First-principles data

1. Cu₂GaInS₂Se₂ [Fmm2], [010] axis strained uniaxially by -2.25%: r2SCAN+D3(BJ)-ATM theoretical band-gap energy 0.40 eV; vs lab value: Cu2GaInS2Se2 (alloy, I-42d): band gap 1.56 eV (nanostructure, 295 K, optical absorption)
2. CoGe2 [Cmce], +1.8% shear strain between [001] and [100]: DFT-PBEsol DOS within ~0.4 eV of EF 0.445 states/eV per atom, strain energy 1.006 meV/atom, shear stress 1.286 GPa
3. O₄Ra₃Sr [Cmmm]: DFT (r2SCAN) length of lattice vector a 7.928 angstrom, cell parameter along the b axis 11.18 angstrom, unit-cell edge length c 3.955 angstrom, mass density 7.859 g/cm^3, avg. NN distance rNN 2.747 angstrom
4. Ta2Pd [I4/mmm]: N12 cell volume per atom 16.6 Å³/atom
5. NbRu2Al [Fm-3m], +1.6% uniaxial strain along [001]: r2SCAN+SOC theoretical band-gap energy 0.00 eV
6. CoNi₅ [P4/mmm], [110] axis strained uniaxially by -0.8%: HSE03 cell volume per atom 11.1 Å³/atom
7. La₂O₆SiZn [R-3]: hybrid DFT (HSE06) theoretical band-gap energy 5.72 eV
8. BCa₂Co₂Si [Immm], under biaxial strain of -3% in the (100) plane, other dimensions fixed: DFT (r2SCAN) DOS within ~0.2 eV of EF 0.436 states/eV per atom, strain energy 21.83 meV/atom, mean biaxial stress (tension positive) -7.112 GPa
9. pyrite-type GeN₂ [Pa-3]: DFT-PBEsol cell volume per atom 8.6 Å³/atom
10. Ge₃Se₆Sn₂ [C2]: hybrid DFT (HSE06) ΔHf -0.24 eV/atom
11. BiIn₃O₁₆Ta₄ [P1]: hybrid DFT (HSE06) Debye temperature (elastic) 403.2 K
12. BaFS₂Sc [P4/mmm]: DFT (r2SCAN) cell volume per atom 21.7 Å³/atom
13. alpha-Bi2O3 [P21/c], at 5 GPa: DFT (r2SCAN) static dielectric constant κ 32.0; vs lab value: Bi2O3 (P21/c) at ambient pressure: static permittivity 18.2 (298 K, at 2 MHz)
14. In4SiGeS2Te4 [Amm2]: DFT-PBEsol mass density 6.171 g/cm^3, avg. NN distance rNN 2.758 angstrom, length of lattice vector a 5.901 angstrom, cell parameter along the b axis 5.904 angstrom, unit-cell edge length c 17.52 angstrom, average nearest-neighbor distance for germanium atoms 2.595 angstrom
15. ilmenite-type CoO₃V [R-3]: DFT-PBEsol DOS within ~0.2 eV of EF 0.603 states/eV per atom, spin polarization ratio near the Fermi energy -99.92 %, highest spin magnetic moment among all atomic sites 2.260 μB
16. HfPtS₄ [P-3m1], +1% (0001) biaxial strain: HSE06+D3 length of lattice vector a 3.600 angstrom, unit-cell edge length c 11.19 angstrom, mass density 6.638 g/cm^3, avg. NN distance rNN 2.458 angstrom, min. Pt–1NN distance 2.387 angstrom, longest center-to-vertex distance in the Pt coordination polyhedron 2.387 angstrom
17. CuGaY₂ [P4/mmm]: DFT-PBEsol ρ0λ averaged over transport directions 15.93 10⁻¹⁶ Ω m², product of resistivity and electron mean free path in the ab plane 17.53 10⁻¹⁶ Ω m², ρλ along the c-axis 13.46 10⁻¹⁶ Ω m², Poisson's ratio νH in the Hill approximation 0.283, longitudinal acoustic velocity (polycrystalline average) 4.511 km s⁻¹, polycrystalline shear wave velocity 2.483 km s⁻¹
18. CrCu₄In [F-43m]: DFT-PBEsol magnetization M 0.60 μB per atom
19. CuScSi [Cmcm]: r2SCAN+D3(BJ) cell volume per atom 15.5 Å³/atom
20. GeSi₉Sn₂ [P3m1]: DFT (LDA) DOS within ~0.4 eV of EF 0.121 states/eV per atom
21. Ag₃Pt [Pm-3m]: HISS DOS within ~0.2 eV of EF 0.235 states/eV per atom, average Fermi velocity 11.89 10⁵ m/s
22. Mg2SnGeAs4 [I-4]: DFT (r2SCAN) cell volume per atom 26.1 Å³/atom
23. CdHgS₄Zn₂ [R3m]: hybrid DFT (HSE06) (remark: without LO-TO splitting) top zone-centre optical mode 335 cm-1
24. Li2O [Fm-3m], +6.75% shear strain between [001] and [110]: r2SCAN+D3(BJ) static dielectric constant κ 6.7; vs lab value: unstrained Li2O (Fm-3m): static permittivity 8.1 (single crystal, 298 K)
25. LaTi2TaO8 [I-4m2]: r2SCAN+D3(BJ)-ATM theoretical band-gap energy 2.98 eV
26. SrCaCdAsSb [Cmc21]: SOGGA cell volume per atom 28.2 Å³/atom
27. Al₅PtRu₄ [P4/mmm]: DFT (r2SCAN) DOS within ~0.2 eV of EF 0.592 states/eV per atom
28. CaF₆Rb₂Zn [Fm-3m]: DFT (r2SCAN) length of lattice vector a 8.539 angstrom, mass density 4.164 g/cm^3, avg. NN distance rNN 2.255 angstrom
29. Ca₂Se₃Sn [P-3m1]: optB88-vdW ΔHf -1.68 eV/atom
30. In₃Ti₄ [P6/mmm]: WC lowest zone-centre optic mode frequency (negative when imaginary) 50.93 cm-1
31. Ir₇Ru [Fm-3m]: DFT (r2SCAN) length of lattice vector a 7.671 angstrom, mass density 21.29 g/cm^3, avg. NN distance rNN 2.712 angstrom
32. Al₃C₂GaO₂ [Fmm2], [010] axis strained uniaxially by +0.8%: DFT (LDA) theoretical band-gap energy 1.04 eV